{"compound": "Fe4O5", "space_group": "Cmcm, #63", "method": "r²SCAN", "remark": "the magnetic order is undecided", "largest atomic moment [μB]": 3.68, "magnetisation [T]": 0.58, "size of the spin polarisation at Fermi level [%]": 24, "lead of parallel spins over the best other order [meV per magnetic atom]": -96}
{"compound": "B2 TiCo", "space_group": "Pm-3m, #221", "method": "r²SCAN", "largest atomic moment [μB]": 1.40, "magnetisation [T]": 0.39, "size of the spin polarisation at Fermi level [%]": 66, "lead of parallel spins over the best other order [meV per magnetic atom]": 83.8}
{"compound": "Sc2CoIn", "space_group": "Fm-3m, #225", "method": "r²SCAN", "largest atomic moment [μB]": 1.79, "magnetisation [T]": 0.00, "size of the spin polarisation at Fermi level [%]": 0.00, "lead of parallel spins over the best other order [meV per magnetic atom]": -19}
{"compound": "Ca2Mo3O8", "space_group": "P-1, #2", "method": "r2SCAN+U", "remark": "the magnetic order is undecided", "largest atomic moment [μB]": 1.08, "magnetisation [T]": 0.13}
{"compound": "In2V2O7", "space_group": "C2/m", "method": "r2SCAN+U", "remark": "the magnetic order is undecided", "largest atomic moment [μB]": 1.07, "magnetisation [T]": 0.16, "lead of parallel spins over the best other order [meV per magnetic atom]": 0.0}
{"compound": "HfVF6", "space_group": "Fm-3m, #225", "method": "r²SCAN", "largest atomic moment [μB]": 2.25, "magnetisation [T]": 0.00, "lead of parallel spins over the best other order [meV per magnetic atom]": -4}
{"compound": "FeB", "space_group": "I41/amd, #141", "method": "r²SCAN", "largest atomic moment [μB]": 2.19, "magnetisation [T]": 1.52, "size of the spin polarisation at Fermi level [%]": 39, "lead of parallel spins over the best other order [meV per magnetic atom]": 29, "experiment": "FeB (Pnma): ordered moment 1.1 μB (for Fe, 4 K, magnetisation), saturation moment per atom 0.56 μB (extrapolated to 0 K)"}
{"compound": "Ti4V3", "space_group": "R-3m, #166", "method": "r²SCAN", "largest atomic moment [μB]": 1.89, "magnetisation [T]": 0.00, "size of the spin polarisation at Fermi level [%]": 0.00}
{"compound": "Y3WO7", "space_group": "Cmcm, #63", "method": "r2SCAN+U+rVV10", "remark": "the magnetic order is undecided", "largest atomic moment [μB]": 0.45, "magnetisation [T]": 0.08, "lead of parallel spins over the best other order [meV per magnetic atom]": 0.0}
{"compound": "TaFeGe", "space_group": "Pnma, #62", "method": "r²SCAN", "largest atomic moment [μB]": 2.51, "magnetisation [T]": 0.00, "size of the spin polarisation at Fermi level [%]": 0.00, "lead of parallel spins over the best other order [meV per magnetic atom]": -44}
{"compound": "C15 NbCo2", "space_group": "Fd-3m", "method": "r²SCAN", "largest atomic moment [μB]": 1.60, "magnetisation [T]": 1.00, "size of the spin polarisation at Fermi level [%]": 4, "lead of parallel spins over the best other order [meV per magnetic atom]": 67}
{"compound": "Fe5Ir4", "space_group": "I4/mmm, #139", "method": "r²SCAN", "largest atomic moment [μB]": 3.11, "magnetisation [T]": 0.00, "size of the spin polarisation at Fermi level [%]": 0.00, "lead of parallel spins over the best other order [meV per magnetic atom]": -34}
{"compound": "NaY2RuO6", "space_group": "P21/c, #14", "method": "r²SCAN", "largest atomic moment [μB]": 1.59, "magnetisation [T]": 0.00, "lead of parallel spins over the best other order [meV per magnetic atom]": -13}
{"compound": "B2 MnNi", "method": "r²SCAN", "largest atomic moment [μB]": 3.78, "magnetisation [T]": 2.25, "size of the spin polarisation at Fermi level [%]": 39, "lead of parallel spins over the best other order [meV per magnetic atom]": 139}
{"compound": "MgMnPF", "space_group": "P4/nmm, #129", "method": "r²SCAN", "largest atomic moment [μB]": 3.39, "magnetisation [T]": 0.00, "lead of parallel spins over the best other order [meV per magnetic atom]": -323}
{"compound": "VOF2", "space_group": "Cc, #9", "method": "r2SCAN+U", "largest atomic moment [μB]": 0.74, "magnetisation [T]": 0.00, "lead of parallel spins over the best other order [meV per magnetic atom]": -5}
{"compound": "Y6RuSe5", "space_group": "C2/m, #12", "method": "HSE", "largest atomic moment [μB]": 0.17, "magnetisation [T]": 0.08}
{"compound": "BaMn2O4", "space_group": "P21/m, #11", "method": "r²SCAN", "largest atomic moment [μB]": 3.24, "magnetisation [T]": 0.00, "lead of parallel spins over the best other order [meV per magnetic atom]": -105}
{"compound": "Ge2MoO6", "space_group": "C2/c, #15", "method": "r2SCAN+U+rVV10", "remark": "the magnetic order is undecided", "largest atomic moment [μB]": 1.07, "magnetisation [T]": 0.20, "lead of parallel spins over the best other order [meV per magnetic atom]": 0.0}
{"compound": "Sr2Cu3O4Cl2", "space_group": "I4/mmm", "method": "r²SCAN", "remark": "the magnetic order is undecided", "largest atomic moment [μB]": 0.66, "magnetisation [T]": 0.06, "experiment": "ordered moment 0.4 μB (single crystal, for Cu, 10 K, neutron diffraction)"}
{"compound": "Na2Ni3O5", "space_group": "C2/m, #12", "method": "r2SCAN+U", "remark": "the magnetic order is undecided", "largest atomic moment [μB]": 1.43}
{"compound": "InIrO4", "space_group": "P2/c, #13", "method": "r²SCAN", "largest atomic moment [μB]": 0.70, "magnetisation [T]": 0.00, "size of the spin polarisation at Fermi level [%]": 0.00, "lead of parallel spins over the best other order [meV per magnetic atom]": -17}
{"compound": "Mn2CrSbO6", "space_group": "R3, #146", "method": "r2SCAN+U", "largest atomic moment [μB]": 4.17, "magnetisation [T]": 0.00, "lead of parallel spins over the best other order [meV per magnetic atom]": -31, "experiment": "Mn2CrSbO6 (P21/c): ordered moment 4.8 μB (for Mn, 2 K, neutron powder diffraction)"}
{"compound": "perovskite SrRhO3", "space_group": "Pnma, #62", "method": "r²SCAN", "largest atomic moment [μB]": 0.50, "magnetisation [T]": 0.19, "size of the spin polarisation at Fermi level [%]": 100, "lead of parallel spins over the best other order [meV per magnetic atom]": 27}
{"compound": "Sc3Fe7B2", "space_group": "R-3m, #166", "method": "r²SCAN", "largest atomic moment [μB]": 2.62, "magnetisation [T]": 0.97, "size of the spin polarisation at Fermi level [%]": 4, "lead of parallel spins over the best other order [meV per magnetic atom]": 20}
{"compound": "spinel MnCr2O4", "method": "r²SCAN", "largest atomic moment [μB]": 3.93, "magnetisation [T]": 0.31, "lead of parallel spins over the best other order [meV per magnetic atom]": -46, "experiment": "saturation moment per atom 0.176 μB"}
{"compound": "Y3CBi", "space_group": "Cmcm, #63", "method": "r²SCAN", "remark": "the magnetic order is undecided", "largest atomic moment [μB]": 0.05, "magnetisation [T]": 0.04, "size of the spin polarisation at Fermi level [%]": 19}
{"compound": "Ti4Co25", "space_group": "I-43m", "method": "r²SCAN", "largest atomic moment [μB]": 1.85, "magnetisation [T]": 1.40, "size of the spin polarisation at Fermi level [%]": 50, "lead of parallel spins over the best other order [meV per magnetic atom]": 20}
{"compound": "CrIrO4", "space_group": "Cmmm, #65", "method": "r²SCAN", "remark": "the magnetic order is undecided", "largest atomic moment [μB]": 2.02, "magnetisation [T]": 0.27, "size of the spin polarisation at Fermi level [%]": 12, "lead of parallel spins over the best other order [meV per magnetic atom]": 3}
{"compound": "ScZr2Si2", "space_group": "P4/mbm", "method": "r²SCAN", "remark": "the magnetic order is undecided", "largest atomic moment [μB]": 0.18, "magnetisation [T]": 0.10, "size of the spin polarisation at Fermi level [%]": 13}
{"compound": "LuCo3Be2", "space_group": "P6/mmm, #191", "method": "r²SCAN", "largest atomic moment [μB]": 1.49, "magnetisation [T]": 0.57, "size of the spin polarisation at Fermi level [%]": 22, "lead of parallel spins over the best other order [meV per magnetic atom]": 28}
{"compound": "MoF3", "space_group": "R-3c, #167", "method": "r²SCAN", "largest atomic moment [μB]": 1.68, "magnetisation [T]": 0.00, "lead of parallel spins over the best other order [meV per magnetic atom]": -40, "experiment": "ordered moment 3 μB (distorted ReO3 type, for Mo)"}